La2PtAuBi2 (space group P-3m1); r2SCAN+D4; V/N: 27 Å³ per atom
WF6 (space group Pnma); r2SCAN+rVV10; V/N: 14 Å³ per atom; vs experimental value: volume = 14.36 Å³/atom (diffraction)
Cu4Pd12S7 (space group I-43m); r2SCAN; V/N: 15 Å³ per atom
Sr8Co15MoO32 (space group Pm); r2SCAN+U; V/N: 13 Å³ per atom
AgPd2Te6 (space group R-3); r2SCAN+rVV10; V/N: 25 Å³ per atom
ThV2O7 (space group Pmmn); r2SCAN+U; V/N: 18 Å³ per atom; vs experimental value: ThV2O7 (Pna21): volume = 14.23 Å³/atom (293 K, diffraction)
TiWN2 (space group R3m); r2SCAN; V/N: 10 Å³ per atom
ZrGa2Al (space group I-4m2); r2SCAN; V/N: 17 Å³ per atom
InTe (space group P63/mmc); r2SCAN+rVV10; V/N: 36 Å³ per atom; vs experimental value: InTe (Fm-3m): volume = 29.22 Å³/atom (diffraction)
CoReN2 (space group P-6m2); r2SCAN; V/N: 11 Å³ per atom
Cs7K2Ag3As2I6 (space group R-3m); r2SCAN+rVV10; V/N: 41 Å³ per atom
Zn5Ge4Ta2O18 (space group R-3); r2SCANh; V/N: 10 Å³ per atom
Li2BaSr2Sc2O5Te2 (space group I4/mmm); r2SCAN; V/N: 18 Å³ per atom
KMnO2 (space group Cmcm); r2SCAN+U; V/N: 17 Å³ per atom
Ba5In3HfTa3O18 (space group P2/m); r2SCAN; V/N: 14 Å³ per atom
CsTlGa2S4 (space group C2/c); r2SCAN; V/N: 28 Å³ per atom
MgIn3As3Te (space group C2/m); r2SCAN+rVV10; V/N: 29 Å³ per atom
Hf2ZrNbWC5 (space group P63mc); r2SCAN; V/N: 12 Å³ per atom
infinite-layer LaNiO2; r2SCAN; V/N: 13 Å³ per atom
(NH4)2NaAgZn4F12 (space group Pm); r2SCAN; V/N: 9 Å³ per atom
Pd30Rh6Te23 (space group P1); r2SCAN; V/N: 21 Å³ per atom
Sc6Ge2CSe3 (space group C2/m); r2SCAN; V/N: 19 Å³ per atom
Sr19O18(O2) (space group P4/n); r2SCAN; V/N: 18 Å³ per atom
LiNb12C9S6 (space group P-31m); r2SCAN; V/N: 14 Å³ per atom